Calculated properties

compound	space group	system	functional	volume [Å³/atom]	experiment
TaVO5	P2_1/m, monoclinic	-	DFT-PBEsol	13	TaVO5 (Pnma): volume = 16.19 Å³/atom (diffraction)
AgAl3	Cmmm, orthorhombic	-	EAM (force field)	17	-
TiVO4	P-421m	-1.5% uniaxial strain along [110]	DFT-PBEsol	10	-
Ba2CaCr10Cd	Immm, orthorhombic	-	DFT-PBE	21	-
CuAu-I-type GaAs0.5Sb0.5	-	+1.5% axial strain in the [001] direction	DFT (LDA)	25	-
MgHgZn3Te5	R3m	-	PET-MAD-S 1.6 (machine-learned potential)	31	-
α-quartz GeO2	P3221	at 3 GPa	rigid-ion Morse (force field)	14	GeO2 (P3221) at ambient pressure: volume = 13.53 Å³/atom (diffraction)
In2PSb	P3m1	-	PBE+D3	31	-
HgZnGaSb2	P2/m, monoclinic	-	DFT-PBE	27	-
MgGeN2	P3m1	at 2 GPa	WC	12	-
InAlAsSb	Pm	-	revPBE+D3(BJ)	28	-
Ga4Al4As7Sb	Pm, monoclinic	-3% axial strain in the [001] direction	DFT-PBEsol	23	-